Calculated properties

With TASK, we obtain for MgCd2S2Se in No. 119 ((001) plane strained biaxially by +2.4%, remaining dimensions unchanged) a theoretical smallest direct gap of 2.809 eV. Calculations on MoPt2Co in No. 123 with OFR2 yield a density of states within about 0.2 eV of the Fermi energy of 0.772 states/eV per atom, an avg. Fermi velocity v_F of 3.961 10⁵ m/s, a spin polarization around the Fermi energy of -43.27 % and a largest local magnetic moment (spin contribution) of 1.998 μB. Calculations on La5PdSn2 in No. 139 with PET-OMAD-S (machine-learned potential) yield a bulk modulus K of 52 GPa. With DFT-r2SCAN, we obtain for BaCaMg4Sb2Bi2 in Cm a total (electronic + ionic) dielectric constant of 16.5. Calculations on C16 Zr2Ni in I4/mcm (+2.25% uniaxial strain along [110]) with DFT-r2SCAN yield a mean transverse strain ε_trans of -1.037 %. Calculations on TiIrRhIn in No. 119 (-1% isotropic strain within the (001) plane) with SCAN+rVV10 yield a cell volume per atom of 15.1 Å^3/atom. With DFT-r2SCAN, we obtain for TiNiCu2 in No. 129 a cell volume per atom of 12.4 Å^3/atom. With r2SCAN+D3(BJ), we obtain for Ca4AsSbO in No. 107 (+1.6% isotropic strain within the (100) plane) an E_strained − E_unstrained of 4.511 meV/atom and a mean in-plane stress (negative in compression) of 1.833 GPa. Calculations on Ba2Sb in Fm-3m with r2SCAN-L yield a density of states within about 0.2 eV of the Fermi energy of 0.753 states/eV per atom and an avg. Fermi velocity v_F of 3.483 10⁵ m/s. With DFT-PBEsol, we obtain for Sn2Ge3S2Se3 in R3m (remark: doubtful: it relaxed to a cell whose proportions differ from the given one's by over 8%) an enthalpy of formation of -0.32 eV per atom. Calculations on Ba3Sc2S6 in No. 139 (in the unit cell of Ba3Lu2S6) with DFT-HSE06 yield a theoretical smallest direct gap of 2.175 eV. Calculations on In3Al2PSb4 in R3m with r2SCAN+SOC yield an enthalpy of formation of -0.26 eV per atom. With DFT (LDA), we obtain for calcium disulfide in No. 71 (in the unit cell of BaS2) a theoretical energy band gap of 0.43 eV. Calculations on MgSc2Hf in No. 123 with SCAN yield a density of states within about 0.2 eV of the Fermi energy of 0.964 states/eV per atom and an avg. Fermi velocity v_F of 2.393 10⁵ m/s. Calculations on Cu2SnS2Se in No. 36 with HSE03 yield a theoretical smallest direct gap of 0.443 eV. With SCAN+rVV10, we obtain for ZrAuGa in P63mc a density of states within about 0.2 eV of the Fermi energy of 0.270 states/eV per atom and a relative energy vs. the F-43m polymorph of -30.76 meV/atom. With vdW-DF-C09, we obtain for Ni2Co3Pd in No. 187 (-1% isotropic strain within the (11-20) plane) a density of states within about 0.2 eV of the Fermi energy of 1.075 states/eV per atom, a spin polarization around the Fermi energy of -70.37 % and a largest local magnetic moment (spin contribution) of 1.745 μB. With DFT-PBEsol, we obtain for NaLa2TaO6 in No. 14 (-2.4% isotropic strain within the (010) plane) a cell volume per atom of 13.3 Å^3/atom. With TPSS, we obtain for rock-salt thorium mononitride in No. 225 a cell volume per atom of 17.3 Å^3/atom. In the lab, ThN (Fm-3m) shows a volume of 17.07 Å³/atom (diffraction). With DFT-r2SCAN, we obtain for Ti2TaSb in No. 123 a cell volume per atom of 18.0 Å^3/atom. Calculations on Mn3GaN in Pm-3m with PBEsol+DMFT yield a largest long-lived d-shell local moment in the paramagnetic state of 3.000 μB and a largest instantaneous d-shell magnetic moment of 3.310 μB. With PET-OMat-S (machine-learned potential), we obtain for CsKPdH2 in R3m (remark: without LO-TO splitting) a highest-frequency Γ mode without LO–TO splitting of 1698 1/cm. Calculations on AgCuZnAl in No. 99 with PET-OMat-S (machine-learned potential) (remark: doubtful: it relaxed to a cell whose proportions differ from the given one's by over 8%; without LO-TO splitting) yield a highest-frequency Γ mode without LO–TO splitting of 255 1/cm. Calculations on BeZnTe2 in I-42d with DFT-r2SCAN yield a cell volume per atom of 25.4 Å^3/atom. Calculations on InGa2AlAs4 in P-42m with PBEsol+D3(BJ) yield a theoretical smallest direct gap of 0.395 eV. With DFT (LDA), we obtain for MgCa2F6 in No. 162 ([0001] axis strained uniaxially by -1.5%) a theoretical smallest direct gap of 6.771 eV. With SCAN, we obtain for PbCd4Te4Se in No. 44 (remark: doubtful: it includes the strain energy of another functional's geometry) a mixing energy relative to PbCd4Te5 and PbCd4Se5 in the Imm2 structure of 0.810 meV/atom. Calculations on Ca2MnO3 in P-3m1 with DFT-PBEsol yield an enthalpy of formation of -2.40 eV per atom. With DFT-r2SCAN, we obtain for chalcopyrite-type zinc tin antimonide an enthalpy of formation of -0.11 eV per atom. With SevenNet-0 (machine-learned potential), we obtain for Ba2CuAuO4 in No. 123 ((100) plane strained biaxially by -3%, remaining dimensions unchanged) an E_strained − E_unstrained of 17.07 meV/atom and a mean in-plane stress (negative in compression) of -5.410 GPa. With DFT-PBEsol, we obtain for CsRbCaH4 in No. 107 ([100]–[001] shear strain: +4.5%) (remark: without LO-TO splitting) a highest-frequency Γ mode without LO–TO splitting of 1116 1/cm. With PBEsol+DMFT, we obtain for WMoO4 in No. 65 ([001] axis strained uniaxially by -1.5%) a largest long-lived d-shell local moment in the paramagnetic state of 0.184 μB, a largest instantaneous d-shell magnetic moment of 1.669 μB and a quasiparticle mass enhancement factor m*/m_b of 1.155.